Within MACE-MPA-0 (machine-learned potential), CuLaO3 (space group R-3c) is found to have a V/N of 11.8 Å3/atom. When it is measured, the volume is 11.54 Å³/atom (diffraction).
Within MACE-MPA-0 (machine-learned potential), TaMoSi (space group Cmcm) is found to have a formation energy of -0.37 eV/atom.
Sn2PtSe6 (space group P-31m) was studied in OFR2 (remark: doubtful: it includes the strain energy of another functional's geometry), where its formation energy equals -0.45 eV/atom.
Within r²SCAN, Fe2MoSi (space group I4/mmm) is found to have a V/N of 11.9 Å3/atom.
CsRbCu2BrCl3 (space group Cm) was studied in PBEsol+U, where its average electron effective mass equals 0.36 mₑ.
Within r²SCAN, Nb2InLuO8 (space group Cm) is found to have an ε(0) of 24.8.
Within PBEsol, M'-TaYO4 (space group P2/c) (+4.5% [010]/[100] shear strain) is found to have an E_strained − E_unstrained of 5.562 meV per atom and a τ_shear of 3.260 GPa.
Within Stillinger-Weber (force field), ordered ZnS0.6Te0.4 (space group C2) is found to have a V/N of 23.4 Å3/atom.
Zn6MgO7 (space group R3m) was studied in PBEsol (remark: without LO-TO splitting), where its highest optical phonon frequency at Γ equals 609 cm-1.
Within HSE06, Cu2Pt (space group P-3m1) is found to have a D(E) averaged from about 0.2 eV below to about 0.2 eV above EF of 0.267 states/eV per atom and a mean Fermi velocity ⟨vF⟩ of 10.73 10⁵ m/s.
Within LDA, K2TeCl4 (space group I4/mmm) is found to have an average electron effective mass of 0.66 mₑ.
ordered Sc0.5Ga0.5N (space group R-3m) (uniaxially strained by +2.4% along [11-20]) was studied in SCAN+rVV10, where its E_strained − E_unstrained equals 4.382 meV per atom and its σ (uniaxial, tension positive) equals 6.142 GPa.
Within LDA, InTa3 (space group Pm-3n) (remark: doubtful: it includes the strain energy of another functional's geometry) is found to have a formation energy of 0.11 eV/atom.
BAl3P3Sb (space group Amm2) was studied in SOGGA, where its incompressibility equals 89 GPa.
Within HSE06, Mn (space group R-3m) ((0001) biaxial strain, ε∥ = +2%, ε⊥ = 0) is found to have a D(E) averaged from about 0.2 eV below to about 0.2 eV above EF of 0.755 states/eV per atom, a mean Fermi velocity ⟨vF⟩ of 3.660 10⁵ m/s, an E_strained − E_unstrained of 19.24 meV per atom and an avg. in-plane stress (+ = tension) of 14.24 GPa.
PtTiSi (space group P63mc) was studied in r²SCAN, where its formation energy equals -1.00 eV/atom.
Within HISS, TaLa2NaO6 (space group P21/c) (uniaxially strained by +1% along [100]) is found to have a calculated E_gap of 6.50 eV.
MnSr2O2Cl2 (space group I4/mmm) (uniaxially strained by +1.6% along [001]) was studied in HSE06, where its magnetic moment equals 0.71 μ_B/atom.
Within r²SCAN, AlScAg2O4 (space group P-3m1) (superlattice with 1/1 periodicity) is found to have a highest phonon frequency at q = 0 for the cell used in the calculation of 729.8 cm-1.
Within optB88-vdW, BeLiNaS2 (space group Ima2) (remark: doubtful: it includes the strain energy of another functional's geometry) is found to have a formation energy of -1.31 eV/atom.
Within r²SCAN, Ti5Ni3 (space group P4/mmm) is found to have a formation energy of -0.30 eV/atom.
AuCaAs (space group P-62m) was studied in PET-OMAD-S (machine-learned potential), where its G_VRH equals 33.03 GPa, its Hill Young's modulus EH equals 86.92 GPa, its energy per atom referenced to the P63mc structure equals 32.74 meV per atom, its polycrystalline Poisson's ratio ν (Hill average) equals 0.316, its longitudinal wave velocity of the polycrystalline aggregate equals 3.810 km s⁻¹ and its polycrystalline transverse sound velocity equals 1.977 km s⁻¹.
Within HSE06, K2CdFCl3 (space group Immm) is found to have a ΘD (elastic) of 219.5 K.
PbZr2GeS6Se2 (space group Cm) ((100)-plane biaxial strain: -0.5%) was studied in r2SCAN+D3(BJ) (remark: without LO-TO splitting), where its highest optical phonon frequency at Γ equals 532 cm-1.